crystal & space group & system & measured & functional & remark & result \\
\hline
aluminum scandium tantalum oxide AlScTa$_{2}$O$_{8}$ & P2, #3 & uniaxial strain ε = +2% along [001] & - & SevenNet-l3i5 (machine-learned potential) & - & E(ε) − E(0) 3.335 meV per atom; σ (uniaxial, tension positive) 4.834 GPa \\
Hf$_{4}$Bi$_{2}$NaKO$_{12}$ & Pmm2, #25 & biaxial ε$_{∥}$ = +1%, (100) plane & - & DFT-PBEsol & - & lattice parameter a 5.685 angstrom; b-axis lattice constant 8.290 angstrom; length of lattice vector c 5.949 angstrom; mass per unit volume 8.210 g cm⁻³; mean nearest-neighbor separation 2.107 angstrom; shortest bond length from O to its first coordination sphere 2.012 angstrom \\
Ge$_{3}$Si$_{3}$N$_{8}$ & R3, #146 & biaxial ε$_{∥}$ = -3.6%, (0001) plane & - & DFT-PBE & - & lattice parameter a 9.097 angstrom; length of lattice vector c 5.907 angstrom; mass per unit volume 4.874 g cm⁻³; mean nearest-neighbor separation 1.744 angstrom; shortest bond length from Si to its first coordination sphere 1.720 angstrom; longest Si bond length in the first coordination shell 1.757 angstrom \\
WMo & P21/m & - & - & DFT-PBE & - & average volume per atom 15.9 Å3/atom \\
SiGeO$_{4}$ & P6$_{3}$mc, #186 & - & - & DFT-PBEsol & - & ΔE$_{f}$ -2.10 eV/atom \\
Zr$_{2}$SSe$_{2}$Te & - & free-standing 2D crystal, -1% equibiaxial in-plane strain & - & DFT-PBEsol & - & mean nearest-neighbor separation 2.635 angstrom; thickness between the outermost atoms 3.536 angstrom; shortest bond length from Se to its first coordination sphere 2.644 angstrom; longest Se bond length in the first coordination shell 2.687 angstrom \\
zirconium tin hafnium oxide Zr$_{2}$SnHfO$_{8}$ & I$\bar{4}$2m, #121 & - & - & DFT-r2SCAN & doubtful: the cell is unstable against strain in DFT & elastic constant C$_{11}$ 441.8 GPa; elastic constant C$_{12}$ 139.7 GPa; elastic constant C$_{13}$ 89.00 GPa; elastic constant C$_{33}$ 306.6 GPa; elastic constant C$_{44}$ 31.88 GPa \\
In3GaTeSe3 & Cm & +2% uniaxial strain along [001] & - & LAK & - & directionally averaged hole effective mass (harmonic mean) 0.225 m_0 \\
FeTeSe & Pmn2$_{1}$, #31 & +1.5% [010] uniaxial strain, lateral dimensions fixed & - & DFT-PBE & - & lowest optical phonon frequency at Γ (imaginary shown as negative) 119.9 1/cm \\
RhCu$_{2}$Al$_{6}$ intermetallic & C2/m, #12 & under 5 GPa pressure & - & DFT-PBE & doubtful & electronic DOS in a window of about ±0.2 eV centered on the Fermi energy 0.277 states/eV per atom \\
CdHgTe2 & R3m & -1% uniaxial strain along [1-100] & - & DFT-PBEsol & - & lattice parameter a 4.576 angstrom; length of lattice vector c 45.10 angstrom; mass per unit volume 6.872 g cm⁻³; mean nearest-neighbor separation 2.812 angstrom; shortest bond length from Hg to its first coordination sphere 2.814 angstrom; longest Hg bond length in the first coordination shell 2.823 angstrom \\
AuGaSeTe & P4mm & - & - & DFT-PBEsol & - & electronic DOS in a window of about ±0.2 eV centered on the Fermi energy 0.407 states/eV per atom; mean magnitude of the group velocity on the Fermi surface 6.475 10⁵ m/s \\
lead cadmium sulfide PbCdS$_{2}$ & I4/mcm, #140 & - & - & SevenNet-0 (machine-learned potential) & - & average volume per atom 23.4 Å3/atom \\
hafnium titanium sulfide HfTiS$_{6}$ & - & free-standing 2D crystal, -2% equibiaxial in-plane strain & - & DFT-r2SCAN & doubtful & E$_{vac}$ − E$_{CBM}$ 5.22 eV \\
aluminum indium nitride Al$_{3}$InN$_{4}$ & Pm$\bar{3}$m, #221 & under 9 GPa pressure & - & DFT-r2SCAN & - & electron band mass 0.37 m_0 \\
cadmium copper oxide CdCuO$_{2}$ & P4/mmm, #123 & - & - & DFT-PBE & - & electronic DOS in a window of about ±0.2 eV centered on the Fermi energy 0.598 states/eV per atom; mean magnitude of the group velocity on the Fermi surface 3.425 10⁵ m/s \\
B2 RuV & - & - & volume 13.37 Å³/atom (diffraction) & DFT-PBEsol & - & average volume per atom 13.1 Å3/atom \\
CuAgYBaO$_{5}$ & P4mm, #99 & biaxial ε$_{∥}$ = +1%, (001) plane & - & DFT-PBE & doubtful & magnetization M 0.06 Bohr magnetons per atom \\
MoSeTe & P$\bar{3}$m1, #164 & biaxial ε$_{∥}$ = +2%, (0001) plane & - & PBE+D3(BJ) & - & calculated minimum direct band gap 1.112 eV \\
Pt$_{4}$Pd intermetallic & R$\bar{3}$m, #166 & - & - & EAM (force field) & - & elastic constant C$_{44}$ 56.51 GPa \\
cinnabar-type HgTe & - & - & HgTe (F-43m): volume 34.01 Å³/atom (diffraction) & MACE-MPA-0 (machine-learned potential) & - & average volume per atom 33.4 Å3/atom \\
Mo$_{4}$Se$_{7}$Te & Pm, #6 & +4.5% biaxial strain in (001), no Poisson relaxation & - & r2SCAN+rVV10 & - & directionally averaged hole effective mass (harmonic mean) 0.762 m_0 \\
vanadium ruthenium silicide VRuSi & F$\bar{4}$3m, #216 & - & - & DFT-PBEsol & - & incompressibility 199 GPa \\
AuCu3-type In$_{3}$Y & - & - & volume 24.33 Å³/atom (diffraction) & PET-MAD-S 1.6 (machine-learned potential) & - & average volume per atom 24.5 Å3/atom \\